DFT results

When the Mg2CdZnO4 (0 1 0) surface in Amm2 (slab thickness = 16.0 Å) is calculated with HSE06@PBE, the calculated smallest direct gap is 2.643 eV.
When the (10-10) surface of K2PtF6 in P-3m1 (15.3 Å film) is calculated with DFT-PBE, the calculated smallest direct gap is 2.445 eV.
When griceite (lithium fluoride) is calculated with rSCAN, the calculated smallest direct gap is 10.17 eV. Experimentally, it has a band gap of 13.6 eV (direct).
When a free-standing 2D crystal of MgCd2Cl6 in P-31m (1-layer) is calculated with HSE06@PBE, the calculated smallest direct gap is 5.604 eV.
We ran HSE06@PBE on the wurtzite tin monocarbide (11-20) surface (5.3 Å slab, dangling bonds saturated with H) and found that its calculated smallest direct gap is 4.060 eV.
We ran HSE06@PBE on zirconium(IV) selenide (ZrSe2) in Pca21 and found that its calculated smallest direct gap is 1.756 eV. Measurements on ZrSe2 (P-3m1) find a smallest direct gap of 1.61 eV.
We ran PBEsol+D3(BJ) on a free-standing 2D crystal of BiSbS3 in Cm (2-layer stack) and found that its calculated smallest direct gap is 0.831 eV.
We ran DFT-HSE06 on the AuCu3OS (11-20) surface in R3m (slab thickness = 13.1 Å) and found that its calculated smallest direct gap is 2.181 eV.